formula	space group	system	functional	computed E_g (direct) [eV]	experimental value
ordered Mg0.5Zn0.5O (11-20) surface	P-6m2, #187	5.2 Å film	LDA	2.251	Mg0.5Zn0.5O (alloy, P63mc): band gap = 4.5 eV (film)
Ga3AsN2	Cmc21	-	HSE03	2.179	-
ZrGeO4	I41/a	(001) surface, 5.3 Å film	HSE06@PBE	5.712	-
ScCu2GaO4	P-3m1, #164	-	r²SCAN	2.057	-
Sr2ScVO6	I4/m, #87	-	LDA	1.416	-
SnGeSe2	Cmc21	-	LDA	0.274	-
BiSbSe2Te	R3m	-	LDA	0.457	BiSbSe2Te (tetradymite solid solution, R-3m): band gap = 0.3 eV (77 K, scanning tunneling spectroscopy)
ordered Mg0.5Zn0.5S0.75Se0.25 (11-20) surface	P3m1, #156	5.9 Å film	r2SCANh	3.775	-
GaInAsBi (11-20) surface	P3m1, #156	4.3 Å film	HSE03	1.808	-
ordered Cd0.5Hg0.5Se0.5Te0.5	P3m1, #156	-	HSEsol	0.231	-
tetragonal SrTiO3 (100) surface	I4/mcm, #140	11.1 Å film	GGA-PBE	2.532	bulk SrTiO3 (perovskite, I4/mcm): band gap = 3.26 eV (single crystal, 3 K, optical absorption)
ordered Ge0.5Si0.5O2	P21, #4	-	r²SCAN	4.888	-
ordered GeSe0.75Te0.25	Cmc21, #36	free-standing 2D crystal, 1 layer	LAK	1.137	-
HfSiO4 (010) surface	Cmmm, #65	6.5 Å film	BLYP	2.148	-
bulk Janus 3R-MoSSe	-	-	r2SCAN+rVV10	1.782	-
NiSO	R3m, #160	free-standing 2D crystal, 1 layer	HSE	1.959	-
Na2SeO4	Fddd	-	GGA-PBE	3.372	-
LiAgCl2	P4/mmm, #123	-	HSE06@PBE	5.167	-
GaNbO4 (100) surface	C2/m, #12	6.0 Å film	GGA-PBEsol	3.719	-
CaMg2Bi2 (0001) surface	P-3m1, #164	7.6 Å film	PBE0@PBE	1.909	-
ZrO2 (100) surface	P42/nmc, #137	7.2 Å film	r2SCAN+rVV10	4.003	ZrO2 (tetragonal, P42/nmc): smallest direct gap = 5.87 eV (film, nanostructure, 5 nm layers in Al2O3 nanolaminate, Al2O3 absorption subtracted, optical transmission and reflection)
GeTiO4	Cmmm	(100) surface, 16.2 Å film	GGA-PBEsol	1.154	-
CdHgZnS3 (010) surface	Cm, #8	4.1 Å film	HSE06@PBE	2.859	-
ordered PdTe0.5Se1.5	P21, #4	free-standing 2D crystal, 2 layers	HSEsol	1.502	-